| Crystal | Symmetry | System | Method | Remark | Result | lab value |
|---|---|---|---|---|---|---|
| orthorhombic Ti2NbVO8 | Cmm2, No. 35 | - | GGA-PBE | - | largest spin moment on one atom 1.242 μB | - |
| hexagonal DyLaRu6C4 | P6/mmm, No. 191 | (11-20) in-plane biaxial strain of +2.4% | GGA-PBE | doubtful | energy relative to the unstrained cell 19.73 meV/atom | - |
| CCTO (CaCu3Ti4O12) | - | (001) in-plane biaxial strain of +1.5% | GGA-PBE | - | volume 11 Å³ per atom | unstrained CaCu3Ti4O12 (Im-3): volume 10.09 Å³/atom (diffraction) |
| trigonal PtSiCSn | P3m1, No. 156 | lattice parameters set to PbSiCSn values | r²SCAN | doubtful: a control may not isolate what it is meant to, or may not be quite as described | density of states within about 0.4 eV of the Fermi level 0.373 states/eV per atom | - |
| trigonal Pb2GeSn | P3m1, No. 156 | - | PET-OMat-S (machine-learned potential) | - | elastic constant C44 6.95 GPa | - |
| WS3 | Imma | +2% biaxial strain in the (010) plane, other dimensions held | GFN1-xTB (tight binding) | - | computed band gap 0.0 eV | - |
| monoclinic Cu2H2OS | Pm, No. 6 | - | HSE | - | computed band gap 1.4 eV | - |
| trigonal Mg2Cd3Zn3O8 | P3m1, No. 156 | - | LDA | - | mean electron effective mass 0.14 electron masses | - |
| tetragonal SmSbTe | P4/nmm, No. 129 | lattice parameters set to LaSbTe values | WC | - | net magnetic moment 1.8 μB per atom | - |
| CsCl-type CoAl | - | - | AM05 | - | density of states within about 0.2 eV of the Fermi level 0.495 states/eV per atom; mean Fermi velocity 3.110 10⁵ m/s | - |
| TiO2 | P3221 | - | rigid-ion Morse (force field) | - | volume 19 Å³ per atom | TiO2 (P42/mnm): volume 10.41 Å³/atom (diffraction) |
| PdTaNbSe6 | - | 2D sheet | r²SCAN | doubtful: it includes the strain energy of another functional's geometry | formation energy -0.8 eV per atom | - |